Simulation summary

| Compound | Symmetry | System | Method | Volume per atom [A^3/atom] | observed |
|---|---|---|---|---|---|
| NiHfSi3 | P2/m | - | hybrid DFT (HSE06) | 14.6 | - |
| Ni2PtCo | P4/mmm | - | rSCAN | 12.0 | - |
| CaSc2O4 | Fd-3m | - | DFT (PBEsol) | 13.1 | CaSc2O4 (Pnma): volume 11.80 Å³/atom (diffraction) |
| InY2Al4N7 | R3m | - | PET-MAD-S 1.6 (machine-learned potential) | 13.2 | - |
| C12H12Se4 | C2/m | at 4.5 GPa | r2SCAN+D4 | 9.8 | - |
| Mg5TeSe4 | Immm | - | MACE-MPA-0 (machine-learned potential) | 22.0 | - |
| Al2Cu3RhHf2 | P3m1 | - | hybrid DFT (HSE06) | 15.6 | - |
| PtSrO3 | P6_3/mmc | - | vdW-DF3-opt1 | 13.8 | - |
| Ba2CuH6 | I4/mmm | - | SevenNet-0 (machine-learned potential) | 13.8 | - |
| ZrAg2MgSe4 | I-4 | +2.4% biaxial strain in the (001) plane | DFT (r2SCAN) | 27.7 | - |
| K3SeO4F | I4/mcm | - | DFT (r2SCAN) | 16.8 | - |
| Sr2AuGa | R3m | - | DFT (r2SCAN) | 35.6 | - |